With r2SCAN+rVV10, we obtain for (Zn, V)-codoped AlN in the rocksalt structure (33.3% and 16.7% of cation sites, respectively) (stress-free, one quasi-random Al24Zn16V8N48 cell) (remark: not checked against measurements) a lattice constant a of 4.158 Å. Calculations on V3B4 (vanadium boride) in Immm with RPBE yield a lattice constant a of 2.994 Å, a lattice constant b of 3.0602 Å and a lattice constant c of 13.2782 Å. In the lab, V3B4 (Immm) shows a = 2.986, b = 3.03, c = 13.18 Å (diffraction, on the paper's own axes). With r2SCAN, we obtain for zinc blende AlN doped with 16.7% Er on the cation sites (stress-free, one quasi-random Al40Er8N48 cell) (remark: not checked against measurements) a lattice constant a of 4.507 Å. With PBEsol, we obtain for rutile-phase TiO2 containing 1 Al in place of Ti and 1 F in place of O per 8 formula units (lowest arrangement found, (110) film clamped to the lattice of RuO2, space group Cm, the ideal rutile cell's axes a ≤ b) (remark: not checked against measurements) a lattice constant a of 4.488 Å, a lattice constant b of 4.488 Å, a lattice constant c of 3.094 Å, a volume per formula unit of 31.14 Å³ and a largest deviation of a cell angle from 90° of 1.5 degrees. With r2SCAN, we obtain for the Cs-Ga compound CsGa7 in R-3m a lattice constant a (hexagonal axes) of 6.640 Å and a lattice constant c (hexagonal axes) of 28.905 Å. With PBEsol, we obtain for Heusler ScCu2In in Fm-3m a lattice constant a of 6.3172 Å. In the lab, it shows a = 6.362 Å (diffraction). With PBEsol, we obtain for perovskite SrTiO3 with 2 Ca for Sr in 8 formula units (one quasi-random cell, stress-free, space group Pmm2, pseudocubic axes a ≤ b ≤ c) (remark: not checked against measurements) a lattice constant a of 3.859 Å, a lattice constant b of 3.866 Å, a lattice constant c of 3.905 Å and a volume per formula unit of 58.25 Å³. With HSE06, we obtain for wurtzite Al0.75Sc0.25N with P on 4.17% of the anion sites (stress-free, one quasi-random Al36Sc12P2N46 cell) (remark: not checked against measurements) a lattice constant a of 3.254 Å and a lattice constant c of 5.031 Å. With HSE06, we obtain for polar orthorhombic (Pca21) ZrO2 with Sn on 6.25% of the cation sites and uncompensated vacancies on 3.12% of the O sites (stress-free, one quasi-random Zr30Sn2O62 cell) (remark: not checked against measurements) a lattice constant a of 5.293 Å, a lattice constant b of 5.046 Å and a lattice constant c of 5.101 Å. With PBEsol, we obtain for rocksalt MgO with 1 Mg replaced by Be in a supercell of 16 formula units ((001) film at -2% biaxial strain, space group Cm, pseudocubic axes a ≤ b) (remark: not checked against measurements) a lattice constant a of 4.113 Å, a lattice constant b of 4.113 Å, a lattice constant c of 4.253 Å, a volume per formula unit of 17.98 Å³ and a largest deviation of a cell angle from 90° of 0.2 degrees. Calculations on planar-constrained hexagonal h-AlN with 4.17% of the cations replaced by Ca and 4.17% by Hf (stress-free, one quasi-random Al44Ca2Hf2N48 cell) with r2SCAN+rVV10 (remark: not checked against measurements) yield a lattice constant a of 3.338 Å and a lattice constant c of 4.202 Å. With LDA, we obtain for rutile TiO2 ((111) film strained 25% of the way to the lattice of MoO2, space group C2/c, the ideal rutile cell's axes a ≤ b) (remark: not checked against measurements) a lattice constant a of 4.588 Å, a lattice constant b of 4.588 Å, a lattice constant c of 2.909 Å, a volume per formula unit of 30.61 Å³ and a largest deviation of a cell angle from 90° of 0.7 degrees. With r2SCAN, we obtain for Mg-doped wurtzite BeO with Mg on 25% of cation sites (stress-free, one quasi-random Be36Mg12O48 cell) (remark: not checked against measurements) a lattice constant a of 2.849 Å and a lattice constant c of 4.512 Å. With r2SCAN+rVV10, we obtain for C-alloyed SrTiO3 perovskite with 1 C on the Ti sublattice per 8 formula units (stress-free, space group P1, pseudocubic axes a ≤ b ≤ c) (remark: not checked against measurements) a lattice constant a of 3.903 Å, a lattice constant b of 3.909 Å, a lattice constant c of 3.911 Å, a volume per formula unit of 59.64 Å³, a mean bond angle at the anions that join octahedra of 168.3 degrees and a largest deviation of a cell angle from 90° of 0.8 degrees. With r2SCAN+rVV10, we obtain for the Ruddlesden–Popper (RP) compound Sr3Ti2O7 ((001) film at +0.5% biaxial strain, space group I4/mmm, the ideal Ruddlesden-Popper cell's axes a ≤ b) (remark: not checked against measurements) a lattice constant a of 3.910 Å, a lattice constant b of 3.910 Å, a lattice constant c of 20.227 Å, a volume per formula unit of 154.62 Å³ and a mean bond angle at the anions that join octahedra of 178.6 degrees. Calculations on body-centered cubic vanadium with r2SCAN yield a lattice constant a of 2.982 Å. Experimentally, it has a = 3.039 Å (bcc). Calculations on ZrPd2 in I4/mmm with r2SCAN (remark: the lattice has imaginary phonons at 295 K in one or more functionals) yield a lattice constant a of 3.444 Å and a lattice constant c of 8.686 Å. When it is measured, a = 3.4 Å (tI6). With LDA, we obtain for zinc-blende-type GaN alloyed with Mg and Nb at cation fractions of 33.3% and 16.7%, respectively (stress-free, one quasi-random Ga24Mg16Nb8N48 cell) (remark: not checked against measurements) a lattice constant a of 4.582 Å. Calculations on wurtzite AlN with 2.08% Be on the cation sublattice and 2.08% O on the anion sublattice (stress-free, one quasi-random Al47BeN47O cell) with PBEsol (remark: not checked against measurements) yield a lattice constant a of 3.110 Å and a lattice constant c of 4.971 Å. With r2SCAN, we obtain for Hf0.5Zr0.5O2 in the polar orthorhombic Pca2_1 structure with Al replacing 12.5% and Ti replacing 6.25% of the cations, charge-balanced by vacancies on 3.12% of the O sites (stress-free, one quasi-random Hf13Zr13Al4Ti2O62 cell) (remark: not checked against measurements; a more distorted form of the stress-free polar phase is lower) a lattice constant a of 5.285 Å, a lattice constant b of 4.980 Å and a lattice constant c of 5.085 Å. Calculations on rock salt AlN with Ca on 4.17% of the cation sites and Ti on 4.17% of the cation sites (stress-free, one quasi-random Al44Ca2Ti2N48 cell) with PBEsol (remark: not checked against measurements) yield a lattice constant a of 4.093 Å. With r2SCAN+rVV10, we obtain for planar-constrained hexagonal h-AlN with 33.3% of the cations replaced by Ca and 16.7% by Ta (stress-free, one quasi-random Al24Ca16Ta8N48 cell) (remark: not checked against measurements) a lattice constant a of 3.638 Å and a lattice constant c of 4.376 Å. With LDA, we obtain for rock salt Al0.83Sc0.17N with Y on 12.5% of the cation sites (stress-free, one quasi-random Al34Sc8Y6N48 cell) (remark: not checked against measurements) a lattice constant a of 4.231 Å. With r2SCAN+rVV10, we obtain for (Ca, Ti)-codoped AlN in the rocksalt structure (16.7% and 16.7% of cation sites, respectively) (stress-free, one quasi-random Al32Ca8Ti8N48 cell) (remark: not checked against measurements) a lattice constant a of 4.234 Å.